First-principles data

InGaSeS (P3m1, #156), at 1 gigapascals
functional: PBE+D3(BJ)
relative volume change: -2.999 %

Cr6RuCoN2 (P4/mmm, #123)
functional: SevenNet-l3i5 (machine-learned potential)
compression modulus: 281 GPa

Si2N2O (Cmc21, #36), +2.4% equibiaxial strain in (010)
functional: PET-OMAD-S (machine-learned potential)
strain energy per atom: 13.79 meV per atom
average in-plane stress (σxx + σyy)/2 (tensile > 0): 7.690 GPa

Mn3Al (I4/mmm), +1% biaxial strain in the (001) plane
functional: r²SCAN
magnetic moment: 0.5 μ_B/atom

Sr3HfMn2O9 (P4mm), -0.75% biaxial strain in the (001) plane
functional: r2SCAN+rVV10
density of states N(E) averaged over approximately EF ± 0.4 eV: 0.271 states/eV per atom
maximum atom-resolved spin moment: 2.760 μB

Li4Cl3Br (Cmmm, #65), uniaxial strain ε = -2% along [100]
functional: HSE06@PBE
calculated bandgap energy: 6.7 eV

Hf2PtNiSn2 (R3m, #160)
functional: MACE-MPA-0 (machine-learned potential)
cell volume per atom: 20 Å³/atom

Cu2BiS3 (P21/c, #14)
functional: PET-OMat-S (machine-learned potential)
formation energy per atom: -0.2 eV/atom

PbHfO3 (Amm2)
functional: revPBE
remark: doubtful: it includes the strain energy of another functional's geometry
formation energy per atom: -2.4 eV/atom

wurtzite AlAs (P63mc), +3.6% biaxial strain in the (10-10) plane, other dimensions held
functional: GGA-PBE
calculated bandgap energy: 1.3 eV
experiment: unstrained AlAs (cubic, F-43m): band gap 2.16 eV (indirect)

AgCuAl2 (P2/m, #10)
functional: EAM (force field)
remark: doubtful: it relaxed to a cell whose proportions differ from the given one's by over 8%
Hill-averaged shear modulus GH: 39.60 GPa
polycrystalline Young's modulus (Hill): 107.1 GPa
isotropic Poisson ratio (VRH): 0.352
longitudinal sound velocity vl (polycrystalline): 5.385 km/s
shear sound speed (polycrystalline): 2.570 km/s
Debye temperature ΘD from the average sound velocity: 344.4 K

GaAlN2 (P3m1, #156), -3% equibiaxial strain in (0001)
functional: PET-MAD-S 1.6 (machine-learned potential)
cell volume per atom: 10 Å³/atom

GaAlNAs (P3m1), -0.8% biaxial strain in the (0001) plane
functional: PET-MAD-S 1.6 (machine-learned potential)
strain energy per atom: 1.192 meV per atom
average in-plane stress (σxx + σyy)/2 (tensile > 0): -1.459 GPa

LiTiZr2 (Pmm2, #25), at 6 gigapascals
functional: GGA-PBEsol
density of states N(E) averaged over approximately EF ± 0.2 eV: 1.266 states/eV per atom
mean magnitude of the group velocity on the Fermi surface: 2.443 10⁵ m/s

SrLa (R-3m, #166)
functional: MS2
remark: doubtful: it includes the strain energy of another functional's geometry
formation energy per atom: 0.2 eV/atom

cubic perovskite KNiF3 (Pm-3m), +0.75% biaxial strain in the (001) plane
functional: GGA-PBE
remark: not the ground state
maximum atom-resolved spin moment: 1.680 μB
strain energy per atom: 0.663 meV per atom
average in-plane stress (σxx + σyy)/2 (tensile > 0): 1.089 GPa
experiment: unstrained KNiF3 (cubic, Pm-3m): ordered moment 2.2 μB (for Ni, 4.2 K)

stishovite (SiO2) (P42/mnm, #136)
functional: PBE+D3(BJ)
energy difference ΔE with respect to the P3121 phase: 34.65 meV per atom

Mo2Re (Fmmm, #69), +1% equibiaxial strain in (001)
functional: GGA-PBEsol
cell volume per atom: 15 Å³/atom

antifluorite Mg2Ge
functional: r²SCAN
crystallographic density Dx: 3.142 g/cm3
mean nearest-neighbor separation: 2.750 angstrom
a: 6.352 angstrom
average nearest-neighbor distance at the 8-coordinate Ge site: 2.750 angstrom
experiment: density 3.09 g/cm³ (298 K), a = 6.38 Å (antifluorite, 298 K)

SnSiC2 (P-4m2, #115), (100) in-plane biaxial strain of +1%, no out-of-plane cell relaxation
functional: DFT-LDA
calculated minimum direct energy gap: 1.998 eV

TaNb2Mo3Co7 (R3m, #160)
functional: GGA-PBEsol
magnetic moment: 0.0 μ_B/atom

beta-Mn2V2O7
functional: PBE+U
magnetic moment: 0.9 μ_B/atom

zinc blende ZnS (F-43m, #216), (001) in-plane biaxial strain of +3%, no out-of-plane cell relaxation
functional: Stillinger-Weber (force field)
minimum optical phonon frequency ω_min at the Γ point (imaginary modes negative): 446.4 1/cm

KTlBr2 (P-3m1, #164)
functional: DFT-LDA
compression modulus: 23 GPa

InGa2Al3N6 (Cm, #8)
functional: HSE06@PBE
calculated bandgap energy: 3.2 eV

Ge3Sn (P63mc, #186)
functional: GGA-PBEsol
formation energy per atom: 0.0 eV/atom

NbAs (Fm-3m)
functional: GGA-PBE
cell volume per atom: 18 Å³/atom
experiment: NbAs (I41md): volume 17.39 Å³/atom (diffraction)

ZnSiN2 (P3m1, #156), -0.75% equibiaxial strain in (0001)
functional: HSE06@PBE
calculated minimum direct energy gap: 2.296 eV

CaLa2S4 (I-42d, #122)
functional: r²SCAN
minimum optical phonon frequency ω_min at the Γ point (imaginary modes negative): 80.86 1/cm
mean clamped-ion dielectric constant: 6.635
n∞ (orientational average): 2.576
linear birefringence (e-ray index minus o-ray index): 0.015
experiment: CaLa2S4 (I-43d): refractive index 2.6 (single crystal, long-wavelength electronic limit n_inf, extrapolated)

LiNbO3-type MgSiO3, under uniaxial strain of +3% in the [0001] direction, other dimensions fixed
functional: DFT-LDA
calculated bandgap energy: 4.5 eV
experiment: unstrained MgSiO3 (enstatite, Pbca): band gap 8.8 eV (300 K, normal-incidence specular reflectance)

CuAlTi2O6 (R3, #146), +1.2% equibiaxial strain in (0001)
functional: HSEsol
calculated bandgap energy: 2.3 eV

Mn2AlO4 (Imma), +1% biaxial strain in the (001) plane
functional: GGA-PBE
remark: doubtful: differences from other cells or methods may come from unequal k-meshes, smearings or other settings
maximum atom-resolved spin moment: 3.566 μB